Calculated properties

Within r²SCAN, Sc2Ru3Sn2 (I4/mmm, No. 139) is found to have an atomic volume of 17.6 Å^3/atom.

Cs2MgGeTe4 (I-42m, No. 121) was studied in HSE06+D3, where its atomic volume equals 35.3 Å^3/atom.

LiLu2CuSe4 (Pm, No. 6) was studied in r2SCAN+rVV10, where its atomic volume equals 22.8 Å^3/atom.

Within r²SCAN, Si24O48(O2) (I-4m2, No. 119) is found to have an atomic volume of 18.2 Å^3/atom.

Within r²SCAN, La2Th2UO10 (R-3m, No. 166) is found to have an atomic volume of 14.5 Å^3/atom.

AgHg (Pmma, No. 51) was studied in r²SCAN, where its atomic volume equals 19.6 Å^3/atom.

Ca2Al6O11 (C2/m) was studied in r²SCAN, where its atomic volume equals 9.9 Å^3/atom.

Within r²SCAN, PbHg3S4 (I-42m) is found to have an atomic volume of 28.1 Å^3/atom.

Within r²SCAN, bismuth silicon oxide (Bi12SiO20) (I23, No. 197) is found to have an atomic volume of 15.8 Å^3/atom. Experimentally, Bi12SiO20 (I23) has a volume of 15.63 Å³/atom (diffraction).

Within r²SCAN, LaBiAl2O6 (R3, No. 146) is found to have an atomic volume of 10.9 Å^3/atom.

ZnBeSe2 (Pna2_1, No. 33) was studied in r2SCAN+rVV10, where its atomic volume equals 19.6 Å^3/atom.

Within r2SCAN+rVV10, ilmenite-type zinc metagermanate is found to have an atomic volume of 9.8 Å^3/atom.

MgSnI4 (P-3m1, No. 164) was studied in r²SCAN, where its atomic volume equals 39.6 Å^3/atom.

RbSbO3 (R-3, No. 148) was studied in PBE0, where its atomic volume equals 16.7 Å^3/atom.

Within r²SCAN, Na3Nb3MoO12 (R-3) is found to have an atomic volume of 13.7 Å^3/atom.

Mn11O12 (P4/nmm) was studied in r2SCAN+U, where its atomic volume equals 11.1 Å^3/atom.

La3BiN (Pm-3m, No. 221) was studied in r2SCAN+rVV10, where its atomic volume equals 26.4 Å^3/atom.

Ca2Zn2As2Te (R-3m, No. 166) was studied in HSE06+D3, where its atomic volume equals 22.7 Å^3/atom.

Ca8Sb5O2I (I422) was studied in r²SCAN, where its atomic volume equals 29.2 Å^3/atom.

PaCo2Si2 (I4/mmm, No. 139) was studied in r²SCAN, where its atomic volume equals 14.7 Å^3/atom.

Within r²SCAN, Ti2V2Mn3Co (R-3m, No. 166) is found to have an atomic volume of 13.7 Å^3/atom.

Within HSE, Ag2CdGeS4 (Pna2_1, No. 33) is found to have an atomic volume of 23.3 Å^3/atom.

Al5Si18C20PN4 (Pm, No. 6) was studied in r²SCAN, where its atomic volume equals 10.4 Å^3/atom.

Within r2SCAN+U, MnGe2O6 (P4_2/mnm, No. 136) is found to have an atomic volume of 9.3 Å^3/atom.

Within GGA-PBEsol, LiSr3VO6 (R-3c, No. 167) is found to have an atomic volume of 12.9 Å^3/atom.

PtGaSe (P2_1/c, No. 14) was studied in r²SCAN, where its atomic volume equals 18.8 Å^3/atom.

YHF2 (P2_1/m, No. 11) was studied in HSE, where its atomic volume equals 11.5 Å^3/atom.

Li2Y14IrO14I19 (P-1, No. 2) was studied in r²SCAN, where its atomic volume equals 26.3 Å^3/atom.

K2ScSb3Se4 (R-3m, No. 166) was studied in r2SCAN+rVV10, where its atomic volume equals 27.8 Å^3/atom.

Within HSE, cubic SrSnO3 (Pm-3m) is found to have an atomic volume of 13.3 Å^3/atom. In experiments on SrSnO3 (Pnma), the volume is 13.07 Å³/atom (diffraction).

CaTeF6 (Fm-3m, No. 225) was studied in r2SCAN0, where its atomic volume equals 20.0 Å^3/atom.

Within r²SCAN, WNiPd (Pmmn, No. 59) is found to have an atomic volume of 13.5 Å^3/atom.